C15 ErAl2: calculated and measured properties

Net moment: experiment: 2.57 μB/atom (in a field of 7 T along [111], at 2 K, by dc magnetometry, on a single crystal) | calculated: r2SCAN 1.049 μB/atom; PBEsol 0.832 μB/atom; PBE+U 1.081 μB/atom; PBE 0.851 μB/atom; WC 0.809 μB/atom
Lattice constant a: experiment: 7.79 Å; 7.797 Å (MgCu2 type) | calculated: PBE 7.878 Å; PBEsol 7.792 Å
Density: experiment: 6.203 g/cm³ (X-ray density) | calculated: r2SCAN 6.24 g/cm³; PBE 6.011 g/cm³; PBEsol 6.212 g/cm³